Compound & Space group & Case & measured & Method & Remark & Result \\
\hline
As4Te3S3 & P21/m & - & - & r2SCAN+rVV10 & - & density 5.08 g cm⁻³; energy above the lowest-energy combination of other phases 102 meV per atom; energy of cohesion 2.90 eV/atom; N(E_F) 0.08 per eV per atom \\
orthorhombic Ca(SCN)2 & Immm & - & - & r2SCAN+rVV10 & - & magnetic moment per atom 0.00 μB per atom \\
orthorhombic LiAuS & Fddd & - & volume 18.69 Å³/atom (153 K, diffraction) & DFT (r2SCAN) & - & volume 19.1 Å^3/atom \\
orthorhombic NiNbTe5 & Cmcm & - & - & r2SCAN+rVV10 & - & largest principal plasma frequency 4.05 eV; plasma energy ratio max(ħω_p)/min(ħω_p) 2.90 \\
trigonal GeMo2Te5 & P3m1 & - & - & HSE06 with spin-orbit coupling & - & E_g(HSE06) − E_g(HSE06+SOC) 0.35 eV \\
tetragonal KNb2O5 & I-4m2 & - & - & DFT-PBEsol & - & volume 12.3 Å^3/atom \\
Cr3Si-type Mo3Si & - & - & - & r2SCAN, for the best-conducting or the mean polarisation & above a zero of ε1 at 1.37 eV that is too damped to count & lowest plasmon resonance energy (max-conductivity or avg. polarization) 23.48 eV \\
SrBi2O3(TeO3) & Cmc21 & - & - & hybrid DFT (HSE06) & - & calculated minimum direct energy gap 3.90 eV \\
tetragonal Ba2FeTaO6 & P4/mmm & element: Fe & - & r2SCAN+U+V (U and V by linear response) & - & highest r2SCAN+U+V on-site magnetic moment 3.98 Bohr magnetons \\
tetragonal LuZn2Al2 & I4/mmm & - & - & DFT (r2SCAN) & - & volume 17.5 Å^3/atom \\
monoclinic Li5AgAs2 & Pm & - & - & hybrid DFT (HSE06) & - & calculated band gap 1.16 eV \\
Ba2MgSi & P4/nmm & - & - & DFT-PBE & - & volume 36.8 Å^3/atom \\
tetragonal Li8Ca3ZnF16 & P4/nmm & - & - & DFT (r2SCAN) & - & formation energy per atom -3.42 eV/atom \\
monoclinic Tl2AgCuS2 & P21/c & - & - & DFT (r2SCAN) & - & magnetic moment per atom 0.00 μB per atom \\
orthorhombic MgSiN2 & - & - & density 3.12 g/cm³ (X-ray density, X-ray powder diffraction) & DFT (r2SCAN) & - & density 3.15 g cm⁻³; energy above the lowest-energy combination of other phases -215 meV per atom; energy of cohesion 5.36 eV/atom \\
monoclinic CuPSe & Cc & - & - & hybrid DFT (HSE06) & - & calculated band gap 1.27 eV \\
rhombohedral RbYS2 & R-3m & - & - & r2SCAN+rVV10 & - & magnetic moment per atom 0.00 μB per atom \\
hexagonal Hf2InB2 & P-6m2 & - & - & r2SCAN+rVV10 & - & hyperbolic bandwidth 0.00 eV; chroma 1; CIE L* 73; red–green coordinate a* 1; CIELAB yellow-blue coordinate b* 0.00; smallest principal plasma frequency ħω_p 2.25 eV \\
orthorhombic NaB3O5 & Pnma & - & NaB3O5 (P21/c): volume 11.12 Å³/atom (diffraction) & r2SCAN+rVV10 & - & volume 11.8 Å^3/atom \\
tetragonal Ti2W3Ni & P4/mmm & - & - & DFT (r2SCAN) & - & density 12.95 g cm⁻³; energy of cohesion 6.47 eV/atom; N(E_F) 0.616 per eV per atom \\
SrPbAlNbO6 & P42/mmc & - & - & hybrid DFT (HSE06) & - & calculated minimum direct energy gap 3.89 eV; calculated E_g (with SOC) 3.60 eV \\
cubic MgPd2Cu & Fm-3m & - & - & DFT (r2SCAN) & - & density 8.78 g cm⁻³; energy above the lowest-energy combination of other phases -9 meV per atom; energy of cohesion 3.93 eV/atom; N(E_F) 0.17 per eV per atom \\
triclinic Cs2SiSbP & P-1 & - & - & r2SCAN+rVV10 & - & magnetic moment per atom 0.00 μB per atom \\
rhombohedral NaTaTeS & R3m & - & - & DFT (r2SCAN) & - & volume 21.1 Å^3/atom \\
monoclinic ordered Hf0.5Ti0.5O2 & P21/c & - & Hf0.5Ti0.5O2 (Pbcn): density 7.21 g/cm³ & DFT (r2SCAN) & - & density 7.16 g cm⁻³; energy above the lowest-energy combination of other phases 28 meV per atom; energy of cohesion 7.27 eV/atom \\
monoclinic CsAg2PS4 & C2 & - & - & r2SCAN+rVV10 & - & orientation-averaged dn/dp 99.35 10⁻³ per GPa; stress-optical constant C_max 116.41 per TPa; maximum acousto-optical figure of merit n⁶p²/(ρv³) for longitudinal sound waves 816 10⁻¹⁵ s³/kg; highest value of the Brillouin figure n⁷p²/(ρv) 2967.8 10⁻⁹ m² s/kg \\
monoclinic CsAuSe3 & C2/c & - & - & r2SCAN+rVV10 & - & formation energy per atom -0.56 eV/atom \\
tetragonal ThNI & P4/nmm & - & - & r2SCAN, of the electrons alone, at long wavelengths & - & birefringence Δn 0.276; refractive index 2.363 \\
tetragonal KSrSb & P4/nmm & - & - & DFT (r2SCAN) & - & total (electronic + ionic) dielectric constant 15.4 \\
tetragonal Mg4AlPS4 & I-4 & - & - & DFT (r2SCAN) & - & electron effective mass 0.43 mₑ \\
NaGaS2 & I-42d & - & - & DFT-PBEsol & - & formation energy per atom -0.96 eV/atom \\
monoclinic KSnClF2 & P21/m & - & - & r2SCAN+rVV10 & - & formation energy per atom -2.35 eV/atom \\